Calculated properties

## Co1 Ga2 Y1 (Cmcm, orthorhombic)
DFT-r2SCAN results
lowest zone-centre optic mode frequency (negative when imaginary): 91.54 1/cm

## B2 Cr1 V1 (Amm2, orthorhombic), at p = 2.5 GPa
PET-MAD-S 1.6 (machine-learned potential) results
remark: without LO-TO splitting
highest optical phonon frequency at Γ: 796 1/cm

## Al5 Zn3 (Cmmm, orthorhombic)
PET-OMAD-S (machine-learned potential) results
VRH shear modulus G: 29.00 GPa
Young's modulus E in the Hill approximation: 76.95 GPa
isotropic Poisson ratio (VRH): 0.327
polycrystalline longitudinal sound velocity: 5.040 km s⁻¹
v<sub>t</sub> (polycrystal): 2.555 km s⁻¹
θ<sub>D</sub> from elastic constants: 342.2 K

## Ag1 Al2 Ti1 (P-6m2, hexagonal)
BEEF-vdW results
DOS near E<sub>F</sub> (about ±0.2 eV): 0.499 states/eV per atom
average Fermi velocity: 3.816 10⁵ m/s

## CuF3 (C2/m), -2.4% biaxial strain in the (001) plane
r2SCAN+SOC results
maximum local spin moment: 1.127 μ_B
maximum absolute local orbital moment: 0.067 μ_B

## C1 Hf1 Nb1 (Pmn2<sub>1</sub>, orthorhombic)
BEEF-vdW results
volume: 15.3 Å3/atom

## Ni1 Rh1 Sc1 Y1 (F-43m, cubic)
DFT-PBEsol results
volume: 17.4 Å3/atom

## RbPtF6 (R-3m)
SevenNet-l3i5 (machine-learned potential) results
formation enthalpy: -1.81 eV per atom

## LaZnAl (Imm2)
SevenNet-0 (machine-learned potential) results
lowest zone-centre optic mode frequency (negative when imaginary): 39.72 1/cm

## In1 O1 Sn3 (Pm-3m, cubic)
DFT-PBEsol results
volume: 22.6 Å3/atom

## BaSiCl5F (I4mm)
AM05 results
electron band mass: 0.79 m0

## In4S3 (R-3m)
DFT (LDA) results
formation enthalpy: -0.50 eV per atom

## Ca1 Cl1 N1 Sr1 (P-6m2, hexagonal)
DFT-r2SCAN results
crystal density: 3.509 g/cm3
nearest-neighbor distance averaged over all atoms: 2.644 Å
lattice parameter along the a axis: 3.756 Å
unit cell dimension c: 13.72 Å
shortest distance between calcium and a neighbouring atom: 2.479 Å

## F8 Li5 Y1 (I-4m2, tetragonal)
DFT-HSE06 results
formation enthalpy: -3.37 eV per atom

## As2 Cr1 Ta1 (P-3m1, trigonal)
DFT-r2SCAN results
crystal density: 9.141 g/cm3
nearest-neighbor distance averaged over all atoms: 2.571 Å
lattice parameter along the a axis: 3.615 Å
unit cell dimension c: 6.146 Å
average nearest-neighbor distance at the 8-coordinate Ta site: 2.744 Å

## HfCuGeSi (P4/nmm)
SevenNet-l3i5 (machine-learned potential) results
formation enthalpy: -0.44 eV per atom

## strontium carbonate (R3m, rhombohedral)
BEEF-vdW results
volume: 13.7 Å3/atom
lab value: SrCO3 (Pnma): volume 12.84 Å³/atom (diffraction)

## Cd2 Ga1 N4 P1 (Pmn2<sub>1</sub>, orthorhombic)
DFT-r2SCAN results
electron band mass: 0.24 m0

## Hf1 Ta1 W4 (Cmmm, orthorhombic)
DFT-PBEsol results
polycrystalline longitudinal sound velocity: 4.677 km s⁻¹
v<sub>t</sub> (polycrystal): 2.474 km s⁻¹
θ<sub>D</sub> from elastic constants: 322.6 K

## Cd1 Cu4 O6 Sr1 (Pmm2, orthorhombic)
DFT-r2SCAN results
DOS near E<sub>F</sub> (about ±0.4 eV): 0.291 states/eV per atom

## F6 Ni1 Rh1 (R-3, rhombohedral), at the lattice parameters of ZnRhF<sub>6</sub>
CHGNet 0.3.0 (machine-learned potential) results
remark: without LO-TO splitting
highest optical phonon frequency at Γ: 514 1/cm

## Co8 Sn1 (I4/mmm, tetragonal)
r2SCAN+rVV10 results
DOS near E<sub>F</sub> (about ±0.2 eV): 0.662 states/eV per atom
spin polarization near E<sub>F</sub>: -53.92 %
maximum local spin moment: 1.865 μ_B

## Ca1 Ge2 Ru2 (I4/mmm, tetragonal)
HISS results
remark: without LO-TO splitting
highest optical phonon frequency at Γ: 305 1/cm

## Hg2 S1 Se4 Zn3 (R3m, rhombohedral)
DFT-r2SCAN results
electron band mass: 0.06 m0